Calculated properties

cubic Pb₂FeH₆ in #225 was studied in HSE06, where its formation energy equals 0.3 eV/atom.
Within MACE-MPA-0 (machine-learned potential), antiperovskite Sc₃InN in #221 is found to have a volume of 18 Å³/atom. Experimentally, Sc3InN (Pm-3m) has a volume of 17.60 Å³/atom (diffraction).
tetragonal Co₃Ir₂Si₅ in #123 was studied in r²SCAN, where its density of states within about 0.2 eV of the Fermi level equals 0.309 states/eV per atom, its spin polarisation near the Fermi level equals -12.50 % and its largest spin moment on one atom equals 0.905 μB.
Within LDA, cubic Y₃Tl in #221 is found to have a density of states within about 0.2 eV of the Fermi level of 1.350 states/eV per atom and a mean Fermi velocity of 2.550 10⁵ m/s.
cubic Ta₆GeSb in #200 was studied in LDA, where its formation energy equals -0.2 eV/atom.
Within r²SCAN, tetragonal nickel tantalate in #136 (remark: doubtful) is found to have a calculated band gap of 2.4 eV.
orthorhombic BeHgZn₃Se₅ in #44 was studied in PBEsol, where its volume equals 22 Å³/atom.
Within PET-OMat-S (machine-learned potential), cubic Nb₇Ge in #200 is found to have a volume of 18 Å³/atom.
rhombohedral Be₂HgZn₂Se₅ in #160 was studied in r²SCAN, where its density equals 5.688 g/cm³, its mean distance to the nearest neighbour equals 2.353 Å, its lattice constant a equals 3.920 Å, its lattice constant c equals 48.99 Å and its mean distance from the Be site to its 4 nearest neighbours equals 2.324 Å.
Within MACE-MPA-0 (machine-learned potential), orthorhombic WIr₅Pd₂ in #69 is found to have a shear modulus (Hill average) of 160.7 GPa, a Young's modulus (Hill average) of 410.2 GPa, a Poisson's ratio (Hill average) of 0.276, a longitudinal speed of sound in a polycrystal of 5.215 km/s, a transverse speed of sound in a polycrystal of 2.900 km/s and an elastic Debye temperature of 392.1 K.
orthorhombic AuS₂Cl in #20 (+1% axial strain along [100] at fixed cross-section) was studied in TASK, where its electron effective mass equals 0.73 m_e.
Within PBEsol, tetragonal Hf₄MoGa in #124 (in the Hf₄FeGa lattice) is found to have a density of states within about 0.4 eV of the Fermi level of 0.939 states/eV per atom.
Ni2Au2In5Bi in P3m1 was studied in SevenNet-l3i5 (machine-learned potential) (remark: doubtful: it relaxed to a cell whose proportions differ from the given one's by over 8%), where its volume equals 22 Å³/atom.
tetragonal YbFe₂Ge₂ in #139 ((110)-layered antiferromagnetic order) was studied in BLYP (remark: 4f moments left out), where its magnetic moment equals 0.0 μB/atom.
Within r2SCAN+D3(BJ), rhombohedral vanadium diselenide in #166 (in the SnSe₂ lattice) is found to have a mean distance to the nearest neighbour of 2.589 Å and a mean distance from the V site to its 6 nearest neighbours of 2.591 Å.
Within PET-OMAD-S (machine-learned potential), LaLi5 in F-43m is found to have a volume of 24 Å³/atom.
hexagonal BaAg₂Ge₃ in #191 was studied in optB86b-vdW, where its density of states within about 0.2 eV of the Fermi level equals 0.436 states/eV per atom.
Within PBEsol, tetragonal ordered In₀.₅Ga₀.₅Bi in #122 (+2.4% equibiaxial strain in (001)) is found to have a volume of 35 Å³/atom.
trigonal Hf₂Ni₁₂Si₇ in #147 was studied in vdW-DF-cx, where its density of states within about 0.4 eV of the Fermi level equals 0.501 states/eV per atom.
trigonal CsRbCaFeH₆ in #156 was studied in HSE06, where its calculated band gap equals 2.2 eV.
LiHg2TlS4 in I-42m was studied in r²SCAN, where its electron effective mass equals 0.13 m_e.
tetragonal Nb₂MnFeIr₂Al₂ in #115 was studied in PBEsol, where its volume equals 14 Å³/atom.
Within HSE06, Hg3WN4 in I-42m (-1% uniaxial strain along [001]) is found to have a calculated band gap of 0.8 eV.
In2AlGaSe6 in R3m (+1.5% uniaxial strain along [11-20], other dimensions held) was studied in rev-vdW-DF2, where its calculated band gap equals 0.3 eV.